Simulation summary

Crystal  Space group  Functional  Remark  Cell volume per atom [Å³/atom]  observed
CsNO3  P3_1, trigonal  AM05  -  19  volume 18.00 Å³/atom (diffraction)
W18O49  P2/m  PBE  -  13  volume 13.13 Å³/atom (diffraction)
MgCr2O4  Fd-3m, cubic  HSE06  -  10  volume 10.33 Å³/atom (diffraction)
σ-Ta2Al  P4_2/mnm, tetragonal  revPBE  -  17  -
wurtz-stannite AgCd2GaS4  -  rVV10  -  24  volume 23.30 Å³/atom (293 K, diffraction)
magnetite (Fe3O4)  -  B3LYP  -  11  volume 10.58 Å³/atom (diffraction)
Na2ZnSn2S6  Fdd2  revPBE  -  28  volume 25.28 Å³/atom (293 K, diffraction)
chalcopyrite ZnSiAs2  I-42d  r²SCANh  -  21  -
Ga2SnGeS6  Fdd2  PBE+D3  D3 may have made this false; it relaxed far from the starting structure  24  volume 23.79 Å³/atom (298 K, diffraction)
spinel CdCr2O4  Fd-3m  revTPSS  -  11  volume 11.34 Å³/atom (diffraction)
columbite MgNb2O6  -  revPBE+D3  -  11  volume 11.31 Å³/atom (diffraction)
CsSCN  Pnma, orthorhombic  optB88-vdW  -  26  volume 26.31 Å³/atom (diffraction)
CsGdHgSe3  Cmcm  PBE0  -  33  volume 30.58 Å³/atom (153 K, diffraction)
Ca3Cr2Si3O12  Ia-3d, cubic  AM05  -  11  volume 10.79 Å³/atom (diffraction)
Pd2Si  P-62m  RPBE  -  15  volume 13.94 Å³/atom (diffraction)
double perovskite Sr2YNbO6  -  r²SCAN0  -  14  volume 14.05 Å³/atom (293 K, diffraction)